Calculated properties

fcc Ni; PBEsol; net magnetization 0.62 μ_B/atom; vs expt.: saturation moment per atom = 0.62 μB (experimental value quoted from the CRC Handbook)
LaZrNO2 [I2_12_12_1, #24], on the lattice of LaTiNO2; HSE06; computed electronic band gap 3.52 eV; vs expt.: unstrained LaZrNO2 (Pnma): band gap = 2.8 eV
ordered Mg0.5Zn0.5O [P-6m2, #187], -1.5% biaxial strain in the (10-10) plane, other dimensions held; PBEsol; lowest q = 0 optical phonon frequency ν_opt (minus sign if imaginary) 198.8 cm^-1; ⟨ε∞⟩ 3.857; mean long-wavelength refractive index 1.964
Y3GeN3O2 [Fmm2, #42], +1.5% biaxial strain in the (001) plane; r2SCAN; largest Y–ligand distance in the first coordination shell 2.816 Å; out-of-plane strain normal to (001) -0.919 %